Computed values

When monoclinic HfZrTi₂O₈ (No. 6) is calculated with HSE06, the calculated band gap is 4.95 eV.

When monoclinic Mn₂AlSb (No. 4) (+2% strain along [001], no Poisson relaxation) is calculated with PBEsol, the magnetic moment per atom is 1.09 Bohr magnetons per atom.

We ran r2SCAN on orthorhombic Mg₃PAs (No. 25) and found that its G_VRH is 34.06 GPa and its aggregate Young's modulus Y (VRH) is 84.32 GPa.

We ran rev-vdW-DF2 on hexagonal ordered W₀.₅Mo₀.₅O₂ (No. 187) and found that its formation energy from the elements is -2.07 eV atom⁻¹.

We ran PBE+D3(BJ) on hexagonal La₂O₃ (No. 191) (initial symmetry P6̄2m) and found that its volume is 22.8 Å3/atom. Measurements on La2O3 (Ia-3) find a volume of 18.62 Å³/atom (diffraction).

When Al3AsSb2 (P3m1) is calculated with r²SCAN+rVV10, the me* is 0.14 m_0.

When trigonal ordered Cd₀.₅Zn₀.₅O (No. 156) (uniaxial strain ε = -1.5% along [0001]) is calculated with PBEsol, the volume is 13.9 Å3/atom.

When CdO (F-43m) (-0.75% biaxial strain in the (001) plane) is calculated with PBEsol0, the calculated band gap is 1.57 eV. Experiment gives unstrained CdO (Fm-3m) an optical gap of 2.3 eV.